Simulation summary

monoclinic V₂NbCN₂ (space group Pm, No. 6) was studied in PBEsol, where its mass density equals 6.446 g/cm³, its average distance from each atom to its closest neighbor equals 1.956 Å, its unit-cell edge length a equals 4.961 Å, its unit-cell parameter b equals 2.785 Å, its lattice parameter c equals 5.029 Å and its lattice angle β of the conventional cell equals 119.5 degrees. monoclinic CsYGa₄H₄ (space group P2/m, No. 10) was studied in PBEsol, where its mass density equals 5.325 g/cm³, its average distance from each atom to its closest neighbor equals 1.876 Å, its unit-cell edge length a equals 4.769 Å, its unit-cell parameter b equals 4.279 Å, its lattice parameter c equals 7.713 Å and its lattice angle β of the conventional cell equals 90.21 degrees. Ru5Mo3 (space group R32) was studied in PBEsol, where its mass density equals 11.47 g/cm³, its average distance from each atom to its closest neighbor equals 2.492 Å, its unit-cell edge length a equals 6.806 Å, its lattice parameter c equals 8.588 Å and its average first-shell bond length around the Ru site equals 2.780 Å. trigonal ordered GaTe₀.₅Se₀.₅ (space group P3m1, No. 156) (P3m1 order with 17% unlike pairs) was studied in PBE+D3(BJ), where its mass density equals 5.294 g/cm³, its average distance from each atom to its closest neighbor equals 2.517 Å, its unit-cell edge length a equals 3.937 Å and its lattice parameter c equals 32.34 Å. Within PBE, monoclinic Fe₂AuNi (space group P2/m, No. 10) is found to have a mass density of 11.46 g/cm³, an average distance from each atom to its closest neighbor of 2.612 Å, a unit-cell edge length a of 4.442 Å, a unit-cell parameter b of 2.750 Å, a lattice parameter c of 4.559 Å and a lattice angle β of the conventional cell of 107.0 degrees. GaAlSe3 (space group Cm) was studied in PBEsol, where its mass density equals 5.020 g/cm³, its average distance from each atom to its closest neighbor equals 2.440 Å, its unit-cell edge length a equals 16.20 Å, its unit-cell parameter b equals 3.793 Å, its lattice parameter c equals 7.361 Å and its lattice angle β of the conventional cell equals 102.7 degrees. Experimentally, Ti (P63/mmc) has a density of 4.5 g/cm³ (α, hexagonal) and a = 2.949, c = 4.683 Å (polycrystal, time-of-flight neutron diffraction). Within PBEsol, alpha-Ti (space group P6₃/mmc, No. 194) is found to have a mass density of 4.763 g/cm³, an average distance from each atom to its closest neighbor of 2.838 Å, a unit-cell edge length a of 2.900 Å, a lattice parameter c of 4.583 Å and a minimum nearest-neighbour distance for Ti of 2.838 Å. Within LDA, 2H-AgGaO2 (space group P63/mmc) is found to have a mass density of 7.532 g/cm³, an average distance from each atom to its closest neighbor of 1.997 Å, a unit-cell edge length a of 2.955 Å, a lattice parameter c of 12.22 Å and an average distance from the Ag site to its 2 nearest neighbors of 2.054 Å. tetragonal Zn₄SSeTe₂ (space group P4̄2m, No. 111) was studied in r2SCAN, where its mass density equals 5.282 g/cm³, its average distance from each atom to its closest neighbor equals 2.460 Å, its unit-cell edge length a equals 5.832 Å, its lattice parameter c equals 5.801 Å and its average distance from the Zn site to its 4 nearest neighbors equals 2.524 Å. Within PBE, tetragonal CaZnF₄ (space group I4₁/amd, No. 141) is found to have a mass density of 4.060 g/cm³, an average distance from each atom to its closest neighbor of 2.263 Å, a unit-cell edge length a of 5.308 Å, a lattice parameter c of 10.54 Å and an average distance from the Ca site to its 8 nearest neighbors of 2.340 Å. Experiment gives PbTiO3 (Pm-3m) a = 3.964 Å (cubic perovskite, cubic phase). Experiment gives PbTiO3 (P4mm) a density of 7.94 g/cm³. cubic PbTiO₃ (started as Pm-3m) was studied in PBEsol, where its mass density equals 8.373 g/cm³, its average distance from each atom to its closest neighbor equals 2.121 Å, its unit-cell edge length a equals 3.917 Å and its minimum nearest-neighbour distance for Pb equals 2.770 Å. rhombohedral Pb₂Zn₃S₄Se (space group R3m, No. 160) was studied in PBEsol, where its mass density equals 5.471 g/cm³, its average distance from each atom to its closest neighbor equals 2.440 Å, its unit-cell edge length a equals 3.918 Å, its lattice parameter c equals 56.01 Å and its average distance from the Pb site to its 4 nearest neighbors equals 2.839 Å. Within PBE, monoclinic MnPd (space group C2/m, No. 12) (remark: not the ground state) is found to have a mass density of 8.775 g/cm³, an average distance from each atom to its closest neighbor of 2.664 Å, a unit-cell edge length a of 9.559 Å, a unit-cell parameter b of 2.950 Å, a lattice parameter c of 4.517 Å and a lattice angle β of the conventional cell of 106.4 degrees. Experiment gives HgS (phase not stated) a density of 8.1 g/cm³ (given as specific gravity). Within PBE, HgS (space group P63mc) is found to have a mass density of 7.152 g/cm³, an average distance from each atom to its closest neighbor of 2.597 Å, a unit-cell edge length a of 4.243 Å, a lattice parameter c of 20.79 Å and an average distance from the Hg site to its 4 nearest neighbors of 2.598 Å. rhombohedral Co₃NiSn₄ (space group R3, No. 146) was studied in PBE, where its mass density equals 9.244 g/cm³, its average distance from each atom to its closest neighbor equals 2.615 Å, its unit-cell edge length a equals 7.116 Å, its lattice parameter c equals 8.729 Å and its average distance from the Sn site to its 13 nearest neighbors equals 2.895 Å. tetragonal ordered CuCl₀.₈Br₀.₂ (space group I4/mmm, No. 139) was studied in PBEsol, where its mass density equals 5.513 g/cm³, its average distance from each atom to its closest neighbor equals 2.448 Å, its unit-cell edge length a equals 3.608 Å, its lattice parameter c equals 24.96 Å and its average distance from the Cu site to its 6 nearest neighbors equals 2.533 Å.